Computed values

rhombohedral I6 Sn1 Sr2 (space group R-3m, rhombohedral) (under 2 GPa pressure) was studied in HSE06+D3, where its calculated band gap equals 2.44 eV.

Within PBE0@PBE, monoclinic Al1 B2 Bi1 O6 (space group C2, monoclinic) is found to have a calculated band gap of 6.35 eV.

When Ti (P63/mmc) is measured, the band gap is 0 eV (a metal, no gap). Within HSEsol, hcp titanium is found to have a calculated band gap of 0.00 eV.

Be2Zn5S7 (space group R3m) was studied in HSE06, where its calculated band gap equals 3.70 eV.

trigonal F2 O6 P2 Ti1 (space group P-3, trigonal) (under 1 GPa pressure) was studied in HSE06+D3, where its calculated band gap equals 4.58 eV.

Within PBEsol, hexagonal Pd1 Se2 Zr6 (space group P-62m, hexagonal) (under 15 GPa pressure) is found to have a calculated band gap of 0.00 eV.

orthorhombic Al2 Ge3 (space group Fmmm, orthorhombic) was studied in HSE12s, where its calculated band gap equals 0.00 eV.

Within r2SCAN+D3(BJ), tetragonal S3 Se1 Ta8 (space group I4mm, tetragonal) is found to have a calculated band gap of 0.00 eV.

monoclinic Al1 O4 W1 (space group C2/m, monoclinic) (under biaxial strain of +3% in the (100) plane, other dimensions fixed) was studied in HSE06, where its calculated band gap equals 2.20 eV.

rhombohedral CS<sub>2</sub> (carbon bisulfide) (space group R-3c, rhombohedral) (under 1 GPa pressure) was studied in rVV10, where its calculated band gap equals 2.37 eV.

hexagonal As2 Mg6 Mn1 (space group P-62c, hexagonal) was studied in HSE06 (remark: not the ground state), where its calculated band gap equals 0.00 eV.

Within rev-vdW-DF2, MoSn2S4Se2 (space group C2/m) (+2% biaxial strain in the (001) plane) is found to have a calculated band gap of 0.00 eV.

Experimentally, SnBr2 (Pnma) has a band gap of 3.4 eV (powder, 300 K, diffuse reflectance). trigonal SnBr<sub>2</sub> (tin dibromide) (space group P-3m1, trigonal) was studied in revTPSS, where its calculated band gap equals 1.97 eV.

triclinic Ga3 V2 (space group P-1, triclinic) was studied in PBEsol (remark: doubtful: it relaxed to a cell whose proportions differ from the given one's by over 8%), where its calculated band gap equals 0.00 eV.

Within GW (G₀W₀@r2SCAN), orthorhombic Al3 Ga1 P4 (space group Pmm2, orthorhombic) ((100) biaxial strain, ε = -0.75%) is found to have a calculated band gap of 2.41 eV.

Within HSE06, MnFeCo3Ni2Pd (space group C2/m) is found to have a calculated band gap of 0.00 eV.